Simulation summary

formula & symmetry & case & lab value & method & remark & result \\
\hline
β-ruthenium tetraphosphide & - & on the r2SCAN structure & band gap = 0.64 eV (h, triclinic, powder, 400 to 550 K, thermal gap, twice the resistivity activation energy, resistivity vs temperature) & evGW0 & - & calculated E$_g$^dir 1.84 eV \\
B1 lanthanum monosulfide & - & - & volume = 25.08 Å³/atom (diffraction) & rev-vdW-DF2 & - & V/N 25 Å^3/atom \\
tetragonal bismuth oxychloride & P4/nmm, #129 & - & formation enthalpy = -366.9 kJ/mol, or -1.268 eV/atom (tetragonal, 298 K) & PBE0 & - & enthalpy of formation -1.2 eV per atom \\
hexagonal erbium disilicide & - & - & a = 3.799, c = 4.09 Å (hexagonal, AlB2 type, Si-deficient, also given as ErSi1.7) & optB86b-vdW & - & lattice parameter along the a axis 4.086 Å; c-axis length 3.834 Å \\
Tl2TeI6 & P21/c & - & a = 7.765, b = 8.174, c = 13.756 Å (X-ray powder diffraction, on the paper's own axes) & revPBE & it relaxed far from the starting structure & lattice parameter along the a axis 8.334 Å; b lattice parameter 10.055 Å; c-axis length 14.709 Å; β angle 126.02 degrees \\
LuNi2B2C & I4/mmm & - & - & vdW-DF3-opt2 & - & bulk modulus B$_0$ 198 GPa \\
Tl2Hg3S4 & C2/c & on the r2SCAN+rVV10 structure & optical gap = 2.05 eV (at an unstated temperature) & B3LYP & it relaxed far from the starting structure & calculated band gap E$_g$ 2.7 eV \\
B2 IrAl & Pm-3m & - & formation enthalpy = -185.5 kJ/mol (powder, direct synthesis calorimetry) & HSE06+D3 & - & enthalpy of formation -1.2 eV per atom \\
Li2BeF4 & R-3 & - & volume = 10.82 Å³/atom (diffraction) & MS2 & - & V/N 11 Å^3/atom \\
chalcopyrite copper indium telluride & - & - & formation enthalpy = -107.1 kJ/mol & vdW-DF2 & - & enthalpy of formation -0.3 eV per atom \\
tetragonal Na3PS4 & P-421c & - & - & PBE & the highest polar mode's & zone-centre transverse optical phonon frequency 540 1/cm \\
Tl$_2$CeP$_2$S$_7$ & P2$_1$/c, #14 & - & - & BLYP & it relaxed far from the starting structure & total magnetic moment per atom 0.1 μ_B/atom \\
α-tungsten hexachloride & - & - & volume = 25.50 Å³/atom (diffraction) & revTPSS & it relaxed far from the starting structure & V/N 44 Å^3/atom \\
In$_2$BP$_3$O$_{12}$ & P6$_3$/m, #176 & - & - & r2SCAN & - & enthalpy of formation -2.3 eV per atom \\
γ-germanium nitride & - & - & Ge3N4 (phase not stated): formation enthalpy = -61.9 kJ/mol (298 K) & r2SCAN & - & enthalpy of formation -0.1 eV per atom \\
half-Heusler MnPtSn & F-43m & - & saturation moment per atom = 1.14 μB (C1b) & r²SCANh & - & total magnetic moment per atom 1.4 μ_B/atom \\
211 MAX phase vanadium aluminum carbide & - & - & formation enthalpy = -188.3 kJ/mol (298 K, from measured equilibrium temperature) & vdW-DF2 & - & enthalpy of formation -0.4 eV per atom \\
scheelite-type BaMoO4 & I41/a & on the r2SCAN structure & band gap = 4.43 eV (Urbach fit of absorption edge) & r²SCAN's gap plus its shift to 300 K, by r²SCAN's harmonic phonons, and in part a learned potential's expansion of a structure that it relaxed and DFT didn't & - & calculated band gap E$_g$ 3.5 eV \\
Nb3Br8 & R-3m & - & - & r²SCAN+rVV10 & the highest polar mode's & zone-centre transverse optical phonon frequency 302 1/cm \\
Dy-211 (BaDy$_2$CuO$_5$) & - & - & - & LDA & of the electrons alone, at long wavelengths & optical index n 2.97; Δn 1.01 \\
pyrochlore lanthanum hafnate & - & - & - & vdW-DF2 & - & calculated E$_g$^dir 4.07 eV \\
rutile TiO2 & P42/mnm & - & formation enthalpy = -945 kJ/mol (rutile, 298.15 K) & r²SCAN+D4 & - & enthalpy of formation -3.4 eV per atom \\
RbPSe$_6$ & Pca2$_1$, #29 & - & a = 11.776, b = 6.858, c = 11.46 Å (293 K, diffraction, on the paper's own axes) & r²SCANh & - & lattice parameter along the a axis 11.969 Å; b lattice parameter 6.991 Å; c-axis length 11.705 Å \\
tellurium-I & - & - & volume = 33.94 Å³/atom (diffraction) & AM05 & - & V/N 33 Å^3/atom \\
zinc-blende ZnS & F-43m & on the r2SCAN structure & refractive index = 2.25 (zincblende, at 10600 nm); ZnS (wurtzite, P63mc): size of the birefringence = 0.02 & r²SCAN with independent particles and G0W0's gap, at long wavelengths & - & optical index n 2.24; Δn 0.000 \\
PbFeO(BO$_3$) & Pnma, #62 & - & - & PBE+U & in its own antiferromagnetic order & total magnetic moment per atom 0.0 μ_B/atom \\
BiCdO$_2$Cl & P2$_1$/m, #11 & - & volume = 18.65 Å³/atom (293 K, diffraction) & r²SCAN+D4 & - & V/N 19 Å^3/atom \\
sodalite-type Ca$_4$Al$_6$WO$_{16}$ & I$\bar{4}$3m, #217 & - & - & r²SCAN0 & - & calculated band gap E$_g$ 6.5 eV \\
strontium magnesium fluoride & P2$_1$, #4 & - & volume = 13.20 Å³/atom (150 K, diffraction) & LDA & - & V/N 12 Å^3/atom \\
KInS2 & C2/c & - & - & r²SCAN+D4 & - & lattice parameter along the a axis 11.028 Å; b lattice parameter 11.026 Å; c-axis length 15.017 Å; β angle 101.40 degrees \\
blue bronze K$_3$Mo$_{10}$O$_{30}$ & - & - & volume = 14.08 Å³/atom (diffraction) & RPBE & - & V/N 16 Å^3/atom \\
CoBr2 & P-3m1 & - & a = 3.728 Å (CdI2 type) & r²SCAN0 & - & lattice parameter along the a axis 3.763 Å; c-axis length 6.408 Å \\